According to r2SCAN meta-GGA, the (0001) face of trigonal Mg3Ta6O11 (space group P-3m1) has a surface energy of 1.57 J/m².
At the r²SCAN+rVV10 level, triclinic SnBi3Sb6 (space group P1) shows a net moment of 0.00 μB per atom.
At the r2SCAN meta-GGA level, Y3ScO6 (space group R-3) shows a shear modulus of 68 GPa and a Young's modulus of 179 GPa.
According to r2SCAN meta-GGA, the (101) surface of Li2In3Ge3 (space group Imm2) has a surface energy of 0.65 J/m².
According to r2SCAN meta-GGA, tetragonal BaMn2Ge2 (space group I4/mmm) has a volume of 21.9 Å³ per atom.
At the r²SCAN+U, with HSE06's ε∞ level, SrMn(CO3)2 (space group R-3c) shows a highest vibration at Γ, with the longitudinal shift of 1562 cm⁻¹ and a polar coupling factor 1/ε∞ − 1/ε0 of 0.265.
At the r2SCAN meta-GGA level, tetragonal LiMgAsS4 (space group I-4) shows a net moment of 0.00 μB per atom.
According to r²SCAN+rVV10, BeAlAsPo (space group R3m) has an energy of formation of -0.34 eV per atom.
At the r²SCAN+rVV10 level, orthorhombic LiInSb2 (space group Pca2_1) shows a computed least direct gap of 1.17 eV.
At the r²SCAN, of the electrons alone, at long wavelengths level, BiAsO2S (space group P21/c) shows a birefringence of 0.362 and a refractive index of 2.584.
At the r2SCAN meta-GGA level, hexagonal AuBe2 (space group P6_3/mmc) shows a shear modulus of 76 GPa and a Young's modulus of 197 GPa.
At the r2SCAN meta-GGA level, rhombohedral Ti3B2C2 (space group R-3m) shows a resistivity at 300 K of 9.1 μΩ cm.
At the r²SCAN+rVV10 level, GeIrSe (space group Pca21) shows a density of 10.65 g/cm³, an energy above competing phases of 221 meV/atom, a cohesive energy of 5.07 eV/atom and a states at Fermi level of 0.85 per eV per atom.
At the r²SCAN+U level, monoclinic Nb2Mo3O14 (space group P2_1/m) shows a density of 4.36 g/cm³ and an energy above competing phases of 12 meV/atom.
Experimentally, Te2O5 (P21) has a volume of 13.85 Å³/atom (diffraction). According to r²SCAN+rVV10, Te2O5 (space group C2/c) has a volume of 12.8 Å³ per atom.
At the r2SCAN meta-GGA level, tetragonal Zn2PdO3 (space group P4_2/mmc) shows a bulk modulus of 159 GPa.
According to r²SCAN+rVV10, trigonal K2Pd3PtSe6 (space group P-3m1) has a density of 5.91 g/cm³, an energy above competing phases of 7 meV/atom and a cohesive energy of 3.81 eV/atom.
At the r2SCAN meta-GGA level, Tb2Al (space group Pnma) shows a density of 7.19 g/cm³ and a states at Fermi level of 0.77 per eV per atom.
As measured, Al2O3 (R-3c) has a thermal conductivity of 35 W/(m K) (α, ceramic, 273 K). According to Boltzmann equation in the hybrid HSE06, sapphire (Al2O3) (temperature: 300, grain: 20) has a mean lattice thermal conductivity at 300 K by the Boltzmann equation in HSE06 of 36.32 W/(m K), a lattice thermal conductivity in its worst direction at 300 K by the Boltzmann equation in HSE06 of 35.16 W/(m K), a ratio of the best direction's lattice thermal conductivity to the worst's at 300 K by the Boltzmann equation in HSE06 of 1.10, a mean width of the phonons, as a share of their frequency, at 300 K by the Boltzmann equation in HSE06 of 0.73 %, a share of the lattice thermal conductivity that is tunnelling between modes at 300 K by the Boltzmann equation in HSE06 of 1.69 % and a mean lattice thermal conductivity in HSE06 at 300 K in grains of 20 nm of 12.8 W/(m K).
At the r²SCAN+rVV10 level, the (11-20) face of rhombohedral ordered NaSn0.5Ge0.5I1.5Br1.5 (space group R3) shows a surface energy of 0.23 J/m².
According to Boltzmann equation in r²SCAN, triclinic Cs3SrBiZrTe3 (space group P-1) has a share of the lattice thermal conductivity that is tunnelling between modes in r2SCAN at 300 K of 35 %, a ratio of the best direction's lattice thermal conductivity to the worst's at 300 K by the Boltzmann equation in r2SCAN of 1.09, a lattice thermal conductivity in its worst direction at 300 K by the Boltzmann equation in r2SCAN of 0.27 W/(m K), a mean width of the phonons, as a share of their frequency, in r2SCAN at 300 K of 5.6 % and a mean lattice thermal conductivity at 300 K by the Boltzmann equation in r2SCAN of 0.28 W/(m K).
At the r2SCAN meta-GGA level, PbPt2GaAl3O11 (space group P63mc) shows a net moment of 0.00 μB per atom.
At the r²SCAN+rVV10 level, rhombohedral Ba2PI (space group R3m) shows a net moment of 0.00 μB per atom.
At the r²SCAN+rVV10 level, the (10-10) surface of NF3 (space group R3m) shows a surface energy of 0.08 J/m².
According to phonons at Γ and the response to a field (r²SCAN+U), Pb2WO5 (space group C2/m) (temperature: 900, bands: hse06, carriers: electrons, doping: 19) has a static permittivity, as AMSET was given it of 18.1 and a polar phonon's effective energy of 28 meV.
At the Meep, on r²SCAN with the gap of HSE06 level, trigonal Sc3Ni2AuSnSb2 (space group P3m1) shows a wire-grid extinction ratio at 365 nm of 37.6 dB and a wire-grid transmittance at 365 nm of 63 %.
According to Boltzmann equation in PET-MAD, on a structure that the potential relaxed and DFT didn't, tetragonal TlCuZnSe2 (space group I-4m2) (temperature: 300) has a mean width of the phonons, as a share of their frequency, at 300 K by the Boltzmann equation in a learned potential of 24.52 %.
At the HSE06 hybrid DFT level, Zn4TeSe3 (space group P-43m) shows a computed least direct gap of 2.13 eV.
According to HSE06+D3, rhombohedral Ti2PTe2 (space group R-3m) has an energy of formation of -1.07 eV per atom.
According to strained cells' levels (r²SCAN, without spin-orbit coupling), rhombohedral ScSiSe3 (space group R-3) (temperature: 600, bands: hse06, carriers: electrons, doping: 19) has an electrons' deformation potential of 1.1 eV.
At the r2SCAN meta-GGA level, the (110) face of tetragonal Sr21La6O26 (space group I4/mmm) shows a work function of 2.92 eV.
According to r²SCAN+U, HfW3O8 (space group P3m1) (temperature: 300, grain: 50) has a lattice thermal conductivity in its best direction at 300 K by the Boltzmann equation in r2SCAN+U of 17.25 W/(m K), a mean lattice thermal conductivity with one isotope of each element at 300 K by the Boltzmann equation in r2SCAN+U of 15.64 W/(m K), a share of the heat-carrying phonons' scattering that is by four-phonon collisions at 300 K by the Boltzmann equation in r2SCAN+U of 2.5 %, a free path beyond which half of the heat is carried at 300 K by the Boltzmann equation in r2SCAN+U of 100.0 nm, a lattice thermal conductivity along a at 300 K by the Boltzmann equation in r2SCAN+U of 17.25 W/(m K) and a lattice thermal conductivity along b at 300 K by the Boltzmann equation in r2SCAN+U of 17.25 W/(m K).